With DFT-r2SCAN, we obtain for Ta3GeSi5 (001) in C2 (13.3-Å-thick slab) a computed bandgap energy of 0.00 eV.

Calculations on BC2N in P222_1 with HSE06@PBE yield a computed bandgap energy of 3.39 eV. As measured, BC2N (phase not stated) has a band gap of 2.1 eV (indirect, high-resolution EELS).

With HSE06@PBE, we obtain for Ba5CdO6 in Pmmm a computed bandgap energy of 2.81 eV.

With PBE0@PBE, we obtain for a sheet of Pd3P2S8 in P-3m1 (1 layer) a computed bandgap energy of 3.71 eV. In experiments on Pd3P2S8 (P-3m1), the optical gap is 2.57 eV (nanostructure, 2 layers, UV-Vis absorption onset).

Calculations on Ag2AlInW4O16 in P2 with DFT-r2SCAN yield a computed bandgap energy of 2.29 eV.

With WC, we obtain for YScTaNbO8 in P2 a computed bandgap energy of 3.70 eV.

Calculations on HfSiO4 (100) in P-42_1m (9.0-Å-thick slab) with DFT-PBEsol yield a computed bandgap energy of 4.36 eV. When bulk HfSiO4 (amorphous) is measured, the band gap is 6.0 eV.

Calculations on HfPtS4 in C2/m with rev-vdW-DF2 yield a computed bandgap energy of 0.52 eV.

Calculations on BeCo2Si (110) in Fm-3m (5.6-Å-thick slab) with DFT-PBEsol yield a computed bandgap energy of 0.00 eV.

With r2SCAN+D3(BJ), we obtain for Zn3Al2N4 in C2/c a computed bandgap energy of 1.57 eV.

With HSE06@PBE, we obtain for a two-dimensional crystal of 2H-WTe2 (4L) (remark: doubtful: the step to a band edge, which was taken from another method's bands, may not hold here) a computed bandgap energy of 1.31 eV. In the lab, WTe2 (1T', 6-layer polytype) shows a band gap of 0.06 eV (quantum spin Hall monolayer on bilayer graphene/6H-SiC, ARPES).

With HSE06@PBE, we obtain for YGaAl2O6 in R3 a computed bandgap energy of 6.11 eV.

Calculations on B3 BeSe with GLLB-SC yield a computed bandgap energy of 4.18 eV. In experiments on it, the band gap is 4.2 eV.

With DFT-PBE, we obtain for CrMoN2 in Pmm2 (remark: doubtful) a computed bandgap energy of 0.00 eV.

Calculations on L10 FeNi in P4/mmm with AM05 yield a computed bandgap energy of 0.00 eV.

With DFT-r2SCAN, we obtain for Ni4AgCuSnSb in I-4m2 a computed bandgap energy of 0.00 eV.

Calculations on CsCl-type MgRh (110) (6.5-Å-thick slab) with PW91 yield a computed bandgap energy of 0.00 eV.

With DFT-PBEsol, we obtain for CrSi2-type HfSn2 (0001) (7.6-Å-thick slab) a computed bandgap energy of 0.00 eV.

With WC, we obtain for BaNa9 (11-20) in P-6m2 (3.9-Å-thick slab) a computed bandgap energy of 0.00 eV.

Calculations on a sheet of BiSbSeTe2 in Pm (2 layers) with HSE06@PBE yield a computed bandgap energy of 0.73 eV.

With DFT (LDA), we obtain for SnGe3Se2Te2 in Cm a computed bandgap energy of 0.37 eV.

Calculations on CdZnSe2 in P3m1 with PBE0@PBE yield a computed bandgap energy of 2.16 eV. In experiments on CdZnSe2 (alloy, F-43m), the band gap is 2.1 eV (experimental value quoted from Adachi's 2009 compilation).

Calculations on rock-salt RbH with B3LYP yield a computed bandgap energy of 4.41 eV. Experimentally, it has an optical gap of 4.91 eV (at an unstated temperature, by optical transmission).

Calculations on α-quartz SiO2 (0001) in P3_221 (7.3-Å-thick slab) with PBEsol+D3(BJ) yield a computed bandgap energy of 3.79 eV. Measurements on bulk SiO2 (quartz, P3121) find a band gap of 9.0 eV (approximate).

Calculations on SnGeSi4 in C222_1 with HSE06@PBE yield a computed bandgap energy of 0.94 eV.

Calculations on a two-dimensional crystal of WMoSe2Te2 in Cm (1 monolayer) with HSE06@PBE yield a computed bandgap energy of 1.81 eV.

Calculations on hexagonal TaSi2 (0001) (8.7-Å-thick slab) with DFT (LDA) yield a computed bandgap energy of 0.00 eV. Measurements on bulk TaSi2 (P6422) find a band gap of 0 eV (a metal, no gap).

Calculations on TiO2 in P3121 with LDA+U yield a computed bandgap energy of 3.80 eV. In experiments on TiO2 (anatase, I41/amd), the band gap is 3.2 eV (bulk).

Calculations on a (110)-oriented film of InAs (roughly 11 Å in thickness, outermost As sites occupied by P) with DFT-PBEsol yield a computed bandgap energy of 0.65 eV.

With HSEsol, we obtain for a two-dimensional crystal of 1T-Sc2CCl2 (3L) a computed bandgap energy of 1.61 eV.

Calculations on Hg2SSe (10-10) in P6_3mc (3.8-Å-thick slab) with DFT-HSE06 yield a computed bandgap energy of 1.32 eV.

Calculations on a two-dimensional crystal of HfSn2Se6 in C2/m (1 monolayer) with HSE06@PBE yield a computed bandgap energy of 0.99 eV.